rev-vdW-DF2 gives B2NP (space group #187) an effective mass of electrons of 0.12 m_0. GGA-PBE gives PdZnP4 (space group #7) (uniaxial [001] strain of -3%, laterally clamped) an effective mass of electrons of 0.29 m_0. GGA-PBEsol predicts that MnZnS2 (space group #8) (remark: doubtful) has an effective mass of electrons of 2.01 m_0. r2SCAN meta-GGA gives Sc3InAl2N6 (space group #5) (-2% strain applied along the [001] axis) an effective mass of electrons of 0.49 m_0. DFT-LDA predicts that ilmenite-type ZnSnO3 (space group R-3) (+3% biaxial strain in the (0001) plane) has an effective mass of electrons of 0.15 m_0. GGA-PBEsol predicts that Sn2GeSiO8 (space group Pm) (-1.5% biaxial strain in the (001) plane) has an effective mass of electrons of 0.25 m_0. GGA-PBE predicts that Sr7CaTi8O24 (space group #221) (+1% biaxial strain in (111), no Poisson relaxation) has an effective mass of electrons of 0.58 m_0. GGA-PBE predicts that Mg2PCl (space group P-6m2) has an effective mass of electrons of 0.30 m_0. GGA-PBE predicts that orthorhombic MgSiN2 (space group #33) has an effective mass of electrons of 0.35 m_0. GGA-PBEsol predicts that γ-MgH2 (space group Pbcn) (-1% biaxial strain in the (001) plane) has an effective mass of electrons of 0.52 m_0. GGA-PBEsol gives LaYIn2O6 (space group #156) (9 GPa) an effective mass of electrons of 0.33 m_0. GGA-PBE predicts that Zr3HfO8 (space group #115) (biaxial ε_∥ = +2%, (001) plane) has an effective mass of electrons of 0.80 m_0. AM05 predicts that HfZrO4 (space group #59) (-0.5% strain applied along the [100] axis) has an effective mass of electrons of 0.86 m_0. DFT-LDA gives MgZnTe2 (space group #156) (biaxial ε_∥ = -1.2%, (0001) plane) an effective mass of electrons of 0.12 m_0. GGA-PBEsol predicts that SrAl2ZrO6 (space group R32) (at 16 GPa) (remark: doubtful) has an effective mass of electrons of 1.38 m_0. GGA-PBEsol predicts that a sheet of Na2H6SnS6 has an effective mass of electrons of 1.00 m_0. r²SCAN+rVV10 predicts that α-GeSe (space group Pnma) has an effective mass of electrons of 0.25 m_0. GLLB-SC predicts that zinc-blende ZnSe (space group F-43m) has an effective mass of electrons of 0.12 m_0. Measurements on it find an electron mass of 0.17 m_e. WC gives MgZn5O6 (space group #164) (-3% strain applied along the [11-20] axis) an effective mass of electrons of 0.23 m_0. DFT-LDA gives Cs3Bi (space group #225) (at the lattice parameters of Cs3Sb) an effective mass of electrons of 0.14 m_0. r2SCAN meta-GGA predicts that MgZnSe2 (space group #8) (+1.6% biaxial strain in (100), no Poisson relaxation) has an effective mass of electrons of 0.17 m_0. WC gives CsMgF3 (space group Pm-3m) (+3% uniaxial strain along [111], other dimensions held) an effective mass of electrons of 0.43 m_0. r2SCAN meta-GGA predicts that Lu2GaAlS5O (space group #8) has an effective mass of electrons of 0.37 m_0. GGA-PBEsol predicts that a sheet of Mo2SeS3 has an effective mass of electrons of 0.52 m_0.